Simulation summary

Crystal	Symmetry	Case	Method	Remark	Result	measured
BCo2	I4/mcm	-	vdW-DF-cx	-	N(E) within ~0.4 eV of E_F 1.086 states/eV per atom; spin polarization P close to the Fermi level -47.93 %; max. atomic spin moment m_s 0.922 Bohr magnetons	ordered moment 0.8 μB (tetragonal CuAl2-type, for Co)
DyGe2Ni2	I4/mmm	point defect Si_Ge, doped with 25% silicon	HSE03	-	N(E) within ~0.4 eV of E_F 0.490 states/eV per atom; spin polarization P close to the Fermi level -6.78 %; total spin magnetic moment of the cell 10.27 Bohr magnetons; max. atomic spin moment m_s 5.062 Bohr magnetons	-
Sc5Si3	P63/mcm	point defect Bi_Sc (8-fold site), doped with 10% bismuth	TM	-	N(E) within ~0.4 eV of E_F 0.690 states/eV per atom	-
CNTiZr	P4mm	point defect H_C (next to 5 Ti and 1 Zr), 1 out of 8	r2SCAN	-	N(E) within ~0.4 eV of E_F 0.320 states/eV per atom	-
Ca2Zn4AlGe3	P-4m2	Cd substituting for Zn (site 3 of 3), 1 in 16	HISS	-	N(E) within ~0.4 eV of E_F 0.149 states/eV per atom	-
Ir3W2Zn	P4/mmm	point defect Li_Zn, 1 out of 4	HSE06	-	N(E) within ~0.4 eV of E_F 0.378 states/eV per atom	-
CGaTi3	Cmmm	point defect Ti_Ga (q = 0), 30-atom supercell	PBEsol	-	N(E) within ~0.4 eV of E_F 0.714 states/eV per atom	-
AlGa4Ir	I4/mcm	point defect Ag_Ir, doped with 25% silver	r2SCAN+SOC	doubtful: the k-mesh, or the interpolation on it, may be too coarse	N(E) within ~0.4 eV of E_F 0.317 states/eV per atom	-